TM predicts that Sc₄CuSeS₂ [P2/m] (same cell size and shape as Y₄CuSeS₂) has a density of electronic states g(E) within roughly 0.2 eV on either side of the Fermi level of 0.708 states/eV per atom. GGA-PBEsol gives the magnesium niobium oxide Mg₂Nb₂O₇ [C2/m] a formation energy from the elements of -2.79 eV/atom. GGA-PBEsol predicts that the lithium cadmium indium telluride LiCd₂InTe₄ [I4̄2m] (remark: doubtful) has a hole conductivity effective mass (directional harmonic mean) of 0.251 m_e. PBEsol+D3(BJ) predicts that the lithium silver iodide Li₃AgI₄ [Fmm2] has a calculated electronic band gap of 3.32 eV. GGA-PBEsol gives Ni7Ag2 [P-62m] (on the lattice of Ni7Cu2) a magnetization M of 0.38 μB/atom. MACE-MPA-0 (machine-learned potential) gives TiNi4Au [F-43m] a polycrystalline P-wave velocity of 5.367 km s⁻¹, a polycrystalline transverse sound velocity of 2.736 km s⁻¹ and an elastic-constant Debye temperature TD of 390.7 K. GGA-PBEsol gives ZrNbSiGe [Pmmm] a density of electronic states g(E) within roughly 0.2 eV on either side of the Fermi level of 0.560 states/eV per atom and a mean magnitude of the group velocity on the Fermi surface of 5.357 10⁵ m/s. r²SCAN gives the titanium tantalum nickel silicide TiTaNiSi₅ [P4/mmm] a density of electronic states g(E) within roughly 0.2 eV on either side of the Fermi level of 0.580 states/eV per atom. r²SCAN gives PbSi₅Ge₆ [P3m1] a density of electronic states g(E) within roughly 0.4 eV on either side of the Fermi level of 0.137 states/eV per atom. In experiments on CdSe (P63mc), the volume is 28.05 Å³/atom (diffraction). SCAN+rVV10 gives NaCl-type CdSe a mean atomic volume of 22.7 Å^3/atom. r²SCAN predicts that PdTi7Ge4 [P-3m1] has a density of electronic states g(E) within roughly 0.4 eV on either side of the Fermi level of 0.691 states/eV per atom. SevenNet-l3i5 (machine-learned potential) gives the magnesium tin oxide MgSnO₃ [R32] a mean atomic volume of 11.7 Å^3/atom. SevenNet-0 (machine-learned potential) predicts that the Ti-Ta-Hf compound Ti₂Ta₃Hf₃ [Immm] has a mean atomic volume of 19.4 Å^3/atom. M06-2X predicts that Pb₃GeO₈ [P2] (-4.5% (001) biaxial strain) has a calculated Eg (direct) of 4.118 eV. HSE predicts that the Ca-Cu-Ga-Al compound Ca₂CuGa₃Al₄ [P4̄m2] has a formation energy from the elements of -0.34 eV/atom. HSE predicts that Sc₅GeSeS₄ [C2/m] (+1.2% (010) biaxial strain) has a calculated electronic band gap of 0.00 eV.